DFT results

1. alpha-caesium chloride, ε_biax = +1.5% in the (111) plane, all other strains zero: PBEsol mean distance to the nearest neighbour 3.526 Å, shortest distance from Cs to its first shell of neighbours 3.526 Å, longest distance from Cs to its first shell of neighbours 3.573 Å
2. cubic tricesium antimonide, uniaxial [110] strain of +1.2%: GLLB-SC electron effective mass 0.45 m_e
3. In2PAs (space group Pmn21), +1% uniaxial strain along [100], other dimensions held: LDA calculated band gap 0.00 eV
4. NbV2MoS6 (space group R3), +1.5% biaxial strain in the (0001) plane: BLYP (remark: doubtful: it relaxed to a cell whose proportions differ from the given one's by over 8%) density of states within about 0.2 eV of the Fermi level 0.629 states/eV per atom, spin polarisation near the Fermi level 53.14 %, largest spin moment on one atom 1.963 μB, energy relative to the unstrained cell 1.260 meV/atom, mean in-plane stress, positive in tension 1.092 GPa
5. InO3Sc (space group P3m1, no. 156), ε_biax = +2.4% in the (11-20) plane, all other strains zero: vdW-DF-cx calculated band gap 1.86 eV
6. FeSi-type manganese silicide: PBE+D2 (remark: doubtful: it includes the strain energy of another functional's geometry) formation energy -0.50 eV/atom [measured: formation enthalpy = -58.62 kJ/mol]
7. zinc-blende hafnium(III) nitride: LDA (remark: doubtful) mean Fermi velocity 7.399 10⁵ m/s
8. Bi3BrSe4 (space group C2/m, no. 12): PBEsol shortest distance from Se to its first shell of neighbours 2.723 Å, longest distance from Se to its first shell of neighbours 2.840 Å
9. tungsten silicide (space group P4/mmm, no. 123), constrained to the FeSi2 lattice: PBEsol (remark: without LO-TO splitting) highest zone-center phonon 731 cm-1 [measured: WSi2 (I4/mmm): highest zone-centre phonon = 450 cm⁻¹ (film, Raman scattering)]
10. BST 50/50 (space group Pm, no. 6), biaxial ε∥ = -1.6%, (100) plane: vdW-DF-cx (remark: doubtful) hole mass (harmonic mean over directions) 1.171 m_e
11. GeIr3Si2Ti3 (space group P-6, no. 174): LDA density of states within about 0.2 eV of the Fermi level 0.725 states/eV per atom
12. CaO24Sr7Ti8 (space group Pm-3m, no. 221), biaxial ε∥ = +1%, (111) plane: rigid-ion Morse (force field) volume 12.2 Å³/atom
13. ordered Ge0.5Si2.5N4 (space group Pm, no. 6), biaxial ε∥ = +2.25%, (001) plane: HSE06@PBE calculated band gap 5.17 eV
14. CaO6SrTi2 (space group P4/mmm, no. 123), external pressure of 1.5 GPa: PBEsol electron effective mass 0.52 m_e
15. Hg3SSe3Zn (space group R3m, no. 160): Stillinger-Weber (force field) elastic constant C44 20.69 GPa, Poisson's ratio (Hill average) 0.334, longitudinal speed of sound in a polycrystal 3.446 km/s, transverse speed of sound in a polycrystal 1.721 km/s, elastic Debye temperature 194.1 K
16. Mo3Si4Ti3 (space group Amm2, no. 38): PET-MAD-S 1.6 (machine-learned potential) volume 14.6 Å³/atom